Computed values

At the HSE06 + SOC level, electron carriers in Ba₅Au₂O₈ in I4/mmm shows a highest power factor over relaxation time (300 K) of 3.3 ×10¹⁰ W/(m K² s), a highest power factor over relaxation time (600 K) of 9.4 ×10¹⁰ W/(m K² s) and a highest power factor over relaxation time (900 K) of 16 ×10¹⁰ W/(m K² s).
According to r²SCAN, Mg₃TiNi₂ in Fd-3m has a phonon energy below which half of the resistivity at 77 K lies of 20 meV.
According to r²SCAN, NiAsSe in P2₁3 has a plasma energy of 3.6 eV, a root mean square Fermi speed of 0.40 ×10⁶ m/s, a states of both spins at Fermi level of 0.52 per eV per atom, an electron phonon coupling lambda of 0.26, a transport electron phonon coupling of 0.26 and a phonon energy below which half of the transport coupling lies of 19 meV.
At the r2SCAN+U level, MnFeP₄O₁₂ in C2/c shows a mean phonon frequency (Mn) of 187 cm-1, a mean phonon frequency (Fe) of 207 cm-1, a mean phonon frequency (P) of 641 cm-1 and a mean phonon frequency (O) of 526 cm-1.
According to r2SCAN+rVV10, Ba₂InAlSe₅ in Cmc2₁ (at 300 K) has a median speed (heat carriers along the worst direction) of 1.7 km/s and a median lifetime (heat carriers along the worst direction) of 20 ps.
According to r2SCAN+U and HSE06, FeB₂O₄ in P-1 has a highest polar longitudinal frequency of 1246 cm-1.
According to r²SCAN, green phase BaDy₂CuO₅ (at 300 K) has a frequency below which heat is carried in 100 nm grains (50%) of 59 cm-1 and a frequency below which heat is carried in 100 nm grains (90%) of 185 cm-1.
According to HSE06 + SOC, ordered Cd₀.₅Zn₀.₅Te in P-4m2 has a undoped Seebeck coefficient with scattering by density of states (900 K) of -852 μV/K.
According to r2SCAN + SOC, electron carriers in triclinic RhBi₂ (remark: The undoped crystal's own electrons and holes change the coefficient by 10 μV/K or more up to 10²⁰ per cm³ at 300 K, up to 10²¹ at 600 K and up to 10²¹ at 900 K, and the second set's often at heavier doping and lower temperature too. Those values, of which some even have their sign reversed, hang on the overlap, and on giving electrons and holes the same relaxation time. HSE06 gives these bands no gap) has a Seebeck coefficient at 300 K (doping 1e+18 per cm³) of 4 μV/K, a Seebeck coefficient at 300 K (doping 1e+19 per cm³) of 4 μV/K, a Seebeck coefficient at 300 K (doping 1e+20 per cm³) of 0 μV/K and a Seebeck coefficient at 300 K (doping 1e+21 per cm³) of -22 μV/K.
According to r²SCAN, LiSi₂B in P4₂/nmc has a rms displacement along one axis at 0 K (Li) of 0.091 Å, a rms displacement along one axis at 0 K (Si) of 0.046 Å and a rms displacement along one axis at 0 K (B) of 0.056 Å.
According to r²SCAN, orthorhombic As₂O₅ has a strongest Raman line of 558 cm-1, a strongest Raman line percent of area of 25, a strongest Raman line efficiency of 170 ×10⁻⁹ per cm per sr, a total Raman efficiency of 670 ×10⁻⁹ per cm per sr and a mean electronic permittivity of 3.38.
According to r²SCAN, Ba2RhOF6 in Cc has a rms displacement along one axis at 298 K (Ba) of 0.095 Å, a rms displacement along one axis at 298 K (Rh) of 0.081 Å, a rms displacement along one axis at 298 K (O) of 0.104 Å and a rms displacement along one axis at 298 K (F) of 0.119 Å.
At the r²SCAN level, TiFeIrAl in F-43m (remark: signs depend on the cell's orientation) shows a piezoelectric strain coefficient (d14) of -4.7 pC/N.
According to r2SCAN+U, MnO(SeO₄) in C2/c has a mean on site force constant (Mn) of 415 N/m, a mean on site force constant (Se) of 828 N/m and a mean on site force constant (O) of 259 N/m.
At the r²SCAN level, La₆Sn₃O₂ in I4/mmm shows a superconducting temperature at other mu star (0.10) of 0.46 K and a superconducting temperature at other mu star (0.16) of 0.00 K.
According to r²SCAN, AgTiWO₆ in C2/c (remark: has imaginary modes; without LO-TO splitting) has a top optical phonon of 797 cm⁻¹.
At the r2SCAN+rVV10 level, Mn₂TiS₆ in P-3m1 (remark: has imaginary modes; may be too low, without LO-TO splitting) shows a highest phonon frequency of 408 cm-1.
At the r2SCAN+U and HSE06 level, HfTaMoO6 in P-31c shows a strongest infrared line of 281 cm-1, a strongest infrared line's intensity of 4547 km/mol, a total infrared intensity of 10975 km/mol and a highest polar longitudinal frequency of 712 cm-1.
According to r²SCAN, Ba(ClO₃)₂ in Fdd2 has a highest polar longitudinal frequency of 1079 cm-1.
According to r²SCAN, rutile GeO₂ in P4₂/mnm (at 300 K) has a lattice thermal conductivity of 47 W/(m K), an isotopically pure lattice thermal conductivity of 49 W/(m K), a lattice thermal conductivity in 100 nm grains of 26 W/(m K), a lattice thermal diffusivity of 16 mm²/s, an isochoric heat capacity of 3.01 MJ/(m³ K) and a heat capacity weighted anharmonic linewidth percent of frequency of 0.86. Experimentally, GeO2 (P42/mnm) has a thermal conductivity of 52.9 W/(m K) (film, 1100 nm, along c, 300 K, time-domain thermoreflectance).
At the r2SCAN+rVV10 and r2SCAN level, La₃AuSiSe₇ in P6₃ shows a largest shear thickness coupling k2 of 2.7 %, a largest clamped film e31f of 0.53 C/m² and a largest harvesting figure of 2.1 GPa.
At the HSE06 + SOC level, holes in Sc2SnTe4 in C2/m shows a highest power factor over relaxation time (300 K) of 2.8 ×10¹⁰ W/(m K² s), a highest power factor over relaxation time (600 K) of 9.0 ×10¹⁰ W/(m K² s) and a highest power factor over relaxation time (900 K) of 17 ×10¹⁰ W/(m K² s).
At the r2SCAN+U level, SrNi(SeO₄)₂ in R-3 shows a rms displacement at 298 K (O, c) of 0.114 Å and a rms displacement at 298 K (O, perpendicular to c) of 0.102 Å.
According to r2SCAN + SOC, electron carriers in Ca₆ZrO₈ in Fm-3m has a highest power factor over relaxation time (300 K) of 12 ×10¹⁰ W/(m K² s), a highest power factor over relaxation time (600 K) of 33 ×10¹⁰ W/(m K² s) and a highest power factor over relaxation time (900 K) of 58 ×10¹⁰ W/(m K² s).
At the HSE06 + SOC level, free holes in wurtzite BeTe shows a Seebeck coefficient at 600 K (doping 1e+18 per cm³) of 489 μV/K, a Seebeck coefficient at 600 K (doping 1e+19 per cm³) of 298 μV/K and a Seebeck coefficient at 600 K (doping 1e+20 per cm³) of 146 μV/K.
According to r²SCAN, Cu₂ZnO₄ in I4₁/a has a rms displacement at 298 K (Cu, c) of 0.060 Å, a rms displacement at 298 K (Cu, perpendicular to c) of 0.069 Å, a rms displacement at 298 K (Zn, c) of 0.073 Å, a rms displacement at 298 K (Zn, perpendicular to c) of 0.087 Å, a rms displacement at 298 K (O, c) of 0.071 Å and a rms displacement at 298 K (O, perpendicular to c) of 0.090 Å.
At the r2SCAN + SOC level, free holes in Ca₂MgBi₂ in Cmc2₁ (remark: The undoped crystal's own electrons and holes change the coefficient by 10 μV/K or more up to 10¹⁸ per cm³ at 300 K, up to 10¹⁹ at 600 K and up to 10¹⁹ at 900 K, and the second set's often at heavier doping and lower temperature too. Those values, of which some even have their sign reversed, hang on the gap, and on giving electrons and holes the same relaxation time. r2SCAN usually makes a gap too narrow. HSE06 gives these bands a gap of 0.20 eV) shows a highest power factor over relaxation time (with a coefficient of at least 100 microvolt per K, 300 K) of 1.8 ×10¹⁰ W/(m K² s), a highest power factor over relaxation time (with a coefficient of at least 100 microvolt per K, 600 K) of 6.0 ×10¹⁰ W/(m K² s) and a highest power factor over relaxation time (with a coefficient of at least 100 microvolt per K, 900 K) of 14 ×10¹⁰ W/(m K² s).
According to r²SCAN, Li₂WO₄-IV (at 300 K) has a lattice thermal conductivity (a) of 4.0 W/(m K), a lattice thermal conductivity (b) of 3.0 W/(m K) and a lattice thermal conductivity (c) of 5.7 W/(m K).
According to r²SCAN, Sr₄PtTi₃O₁₂ in P4/m has a rms displacement along one axis at 298 K (Sr) of 0.083 Å, a rms displacement along one axis at 298 K (Pt) of 0.045 Å, a rms displacement along one axis at 298 K (Ti) of 0.066 Å and a rms displacement along one axis at 298 K (O) of 0.091 Å.
According to r2SCAN+rVV10, Nb₃SeI₃Br₄ in P3m1 (at 600 K) has a lattice thermal conductivity (a) of 1.9 W/(m K), a lattice thermal conductivity (b) of 1.9 W/(m K) and a lattice thermal conductivity (c) of 0.45 W/(m K).
According to r²SCAN, SrBiCuOSe₂ in P2₁/m (at 300 K) has a lattice thermal conductivity (a) of 0.88 W/(m K), a lattice thermal conductivity (b) of 1.4 W/(m K) and a lattice thermal conductivity (c) of 0.71 W/(m K).
At the HSE06 + SOC level, free holes in Lu₂Ta₂O₇ in Fd-3m shows a Seebeck coefficient at 300 K (doping 1e+18 per cm³) of 41 μV/K, a Seebeck coefficient at 300 K (doping 1e+19 per cm³) of 47 μV/K, a Seebeck coefficient at 300 K (doping 1e+20 per cm³) of 69 μV/K and a Seebeck coefficient at 300 K (doping 1e+21 per cm³) of 15 μV/K.